First-principles data

Pd2PtNi3Ge2Si in #6 / PET-OMat-S (machine-learned potential) / formation energy: -0.45 eV/atom
W2MoGe3Si3 in #8 / PBE / theoretical band gap: 0.00 eV
PbSnSSe in #160 / PBE (remark: without LO-TO splitting) / highest zone-center phonon: 181 cm-1
magnesium indium aluminum oxide (MgInAlO4) in #160, point defect V_{O}^0 (next to 3 In and 1 Mg), 28-atom simulation cell / PBEsol / mean outward shift of the defect site's first shell of neighbours: -0.027 Å / largest shift of a host atom: 0.055 Å
VWSi4 in Cmmm, (010) surface, 15.6 Å film / r2SCAN (remark: doubtful: it includes the strain energy of another functional's geometry) / surface energy: 2.45 J/m2
LaTiGe2 in Cmcm, (001) surface, 8.3 Å film / PBEsol / surface energy: 1.44 J/m2
2H-MoTe2, two-dimensional crystal, 3 monolayers / HSE06@PBE / theoretical smallest direct gap: 1.572 eV [experimental value: bulk MoTe2 (P63/mmc): smallest direct gap 1.06 eV (spectroscopic ellipsometry)]
(10-10)-oriented Sr4SSe3 surface in #166, 6.3-Å-thick slab / PBEsol / ionization potential: 4.26 eV
ZrGeO4 in C2/m / HSE06@PBE / theoretical smallest direct gap: 5.702 eV
SnSi5C3Ge3 in #8, point defect P_{Ge} (site 2 of 3), P doping level: 8.33% / PBE / density of states within about 0.4 eV of the Fermi level: 0.156 states/eV per atom
In2PSb in R3m, (11-20) surface, 8.8 Å film / PBEsol+D3(BJ) / electron affinity: 3.79 eV
SrCaBa2Zr4O12 in #139 / PBEsol / density: 5.558 g/cm³ / mean distance to the nearest neighbour: 2.237 Å / lattice constant a: 5.875 Å / lattice constant c: 16.61 Å / mean distance from Sr to its 12 nearest neighbours: 2.908 Å / mean distance from Ca to its 12 nearest neighbours: 2.900 Å
Ge2MoSiO6, sheet / PBE (remark: doubtful: it includes the strain energy of another functional's geometry) / energy of mixing from GeMoO3 and GeSiO3 as such sheets: 136.3 meV/atom
Bi2O2Se in #139 / SevenNet-l3i5+D3(BJ) (machine-learned potential) / formation energy: -1.08 eV/atom [experimental value: formation enthalpy -437.7 kJ/mol (298 K, temperature dependence of measured decomposition pressure)]
Cs2SnICl5 in #107 / PBE / volume: 37.2 Å³/atom
CrW3C2N2 in #42, point defect Cr_{W}^0 (next to 4 C and 2 N), (001) biaxial strain ε = -2.4% (indexed on the ordered crystal's axes), 24 atoms per cell / PBE / density of states within about 0.4 eV of the Fermi level: 0.377 states/eV per atom
NaLaOSe in #160 / PBE / lowest optical phonon at the zone centre (negative if imaginary): 94.63 cm⁻¹
GeSi2 in P3m1, (11-20) surface, 5.9 Å film, hydrogen-capped / HSE06@PBE / theoretical band gap: 2.16 eV
titanium lead bismuth oxide (Ti2PbBiO6) in #146 / LDA / density of states within about 0.2 eV of the Fermi level: 0.341 states/eV per atom
6R-PbI2 in #166, two-dimensional crystal, 1 layer thick / PET-OMAD-S+D3(BJ) (machine-learned potential) / formation energy: -0.81 eV/atom
Cr, (111) thin film, roughly 7 Å in thickness, outermost Cr sites occupied by V / PBEsol / work function: 3.87 eV
Ga3AlN2P2 in Cm / PBE / hole mass (harmonic mean over directions): 0.461 m_e
TaNbO5 in Pmn21, (100) surface, 3.8 Å film / PBEsol (remark: doubtful: it includes the strain energy of another functional's geometry) / surface energy: 0.64 J/m2
Mg-Al compound MgAl in #10, (0 0 1) surface, 15.1-Å-thick slab / PBE / work function: 3.42 eV